{"formula": "C₂H₅N₇O₄", "sg": "P2₁/c", "case": "at 1.5 GPa", "xc": "rVV10", "remark": "without LO-TO splitting", "highest zone-center phonon frequency [cm⁻¹]": 3300}
{"formula": "Bi4 Ga7 P2 Sb1", "sg": "R3m", "xc": "PET-OMAD-S (machine-learned potential)", "remark": "without LO-TO splitting", "highest zone-center phonon frequency [cm⁻¹]": 338}
{"formula": "Co1 Fe4 Pd1", "sg": "P4/mmm", "xc": "SevenNet-l3i5 (machine-learned potential)", "remark": "doubtful: it relaxed to a cell whose proportions differ from the given one's by over 8%; without LO-TO splitting", "highest zone-center phonon frequency [cm⁻¹]": 336}
{"formula": "B1 thallium chloride", "case": "+1% biaxial strain in the (110) plane", "xc": "GGA-PBEsol", "remark": "without LO-TO splitting", "highest zone-center phonon frequency [cm⁻¹]": 78, "measured": "unstrained TlCl (Pm-3m): zone-centre TO phonon = 60.4 cm⁻¹ (low temperature)"}
{"formula": "Ta4 V1 W5", "sg": "P4/mmm", "xc": "PET-OMat-S (machine-learned potential)", "remark": "without LO-TO splitting", "highest zone-center phonon frequency [cm⁻¹]": 290}
{"formula": "Hg2 Se1 Te3 Zn2", "sg": "P3m1", "xc": "MACE-MPA-0 (machine-learned potential)", "remark": "without LO-TO splitting", "highest zone-center phonon frequency [cm⁻¹]": 175}
{"formula": "Bi1 Li1 O2", "sg": "P2₁/m", "xc": "rev-vdW-DF2", "remark": "without LO-TO splitting", "highest zone-center phonon frequency [cm⁻¹]": 633}
{"formula": "MnNi2", "sg": "Immm", "xc": "SevenNet-l3i5 (machine-learned potential)", "remark": "not the ground state; without LO-TO splitting", "highest zone-center phonon frequency [cm⁻¹]": 242}
{"formula": "As1 B4 P3", "sg": "P3m1", "case": "+1.2% shear strain between [11-20] and [1-100]", "xc": "GGA-PBEsol", "remark": "without LO-TO splitting", "highest zone-center phonon frequency [cm⁻¹]": 786}
{"formula": "CrPt4Ni3", "sg": "I4/mmm", "xc": "GGA-PBEsol", "remark": "without LO-TO splitting", "highest zone-center phonon frequency [cm⁻¹]": 277}
{"formula": "Ca2 O5 Ti2", "sg": "P4/mmm", "xc": "vdW-DF3-opt2", "remark": "without LO-TO splitting", "highest zone-center phonon frequency [cm⁻¹]": 625}
{"formula": "carbon dioxide", "sg": "P4₂/mnm", "case": "at 4 GPa", "xc": "HSE06+D3", "remark": "without LO-TO splitting", "highest zone-center phonon frequency [cm⁻¹]": 2442, "measured": "CO2 (alpha-CO2 (cubic), Pa-3): highest zone-centre phonon = 2344 cm⁻¹ (film, 65 K, infrared transmission spectroscopy)"}
{"formula": "C2 Co1 Sc1", "sg": "Amm2", "xc": "GGA-PBEsol", "remark": "without LO-TO splitting", "highest zone-center phonon frequency [cm⁻¹]": 1362}
{"formula": "Ag4 La5 Zn1", "sg": "P4/mmm", "xc": "PET-OMAD-S (machine-learned potential)", "remark": "doubtful: it relaxed to a cell whose proportions differ from the given one's by over 8%; without LO-TO splitting", "highest zone-center phonon frequency [cm⁻¹]": 121}
{"formula": "diplatinum silicide", "sg": "Fm3̄m", "xc": "r²SCAN", "remark": "without LO-TO splitting", "highest zone-center phonon frequency [cm⁻¹]": 330}
{"formula": "B2CS", "sg": "I-42d", "xc": "SevenNet-0 (machine-learned potential)", "remark": "without LO-TO splitting", "highest zone-center phonon frequency [cm⁻¹]": 970}
{"formula": "B1 Ni2 Ru4 Ti2", "sg": "I4/mmm", "xc": "GGA-PBEsol", "remark": "without LO-TO splitting", "highest zone-center phonon frequency [cm⁻¹]": 709}
{"formula": "Fe6 Pd1 Pt1", "sg": "P6̄m2", "xc": "MACE-MPA-0 (machine-learned potential)", "remark": "without LO-TO splitting", "highest zone-center phonon frequency [cm⁻¹]": 202}
{"formula": "Al1 Cu1 Fe4 Te8", "sg": "P4̄2m", "xc": "PET-OMat-S (machine-learned potential)", "remark": "not the ground state; without LO-TO splitting", "highest zone-center phonon frequency [cm⁻¹]": 275}
{"formula": "Br5 Cs2 Sc1", "sg": "P4/mmm", "xc": "GGA-PBEsol", "remark": "without LO-TO splitting", "highest zone-center phonon frequency [cm⁻¹]": 250}
{"formula": "Ba1 K2 Se4 Si1", "sg": "I4̄2m", "xc": "GGA-PBEsol", "remark": "without LO-TO splitting", "highest zone-center phonon frequency [cm⁻¹]": 398}
{"formula": "Ni6 P1 Ti1", "sg": "P4/mmm", "xc": "GGA-PBEsol", "remark": "without LO-TO splitting", "highest zone-center phonon frequency [cm⁻¹]": 309}
{"formula": "Cd4 S1 Se1 Te2", "sg": "Aem2", "xc": "PET-MAD-S 1.6+D3(BJ) (machine-learned potential)", "remark": "without LO-TO splitting", "highest zone-center phonon frequency [cm⁻¹]": 260}
{"formula": "Al1 As3 Ga2", "sg": "C222", "xc": "GGA-PBEsol", "remark": "without LO-TO splitting", "highest zone-center phonon frequency [cm⁻¹]": 362}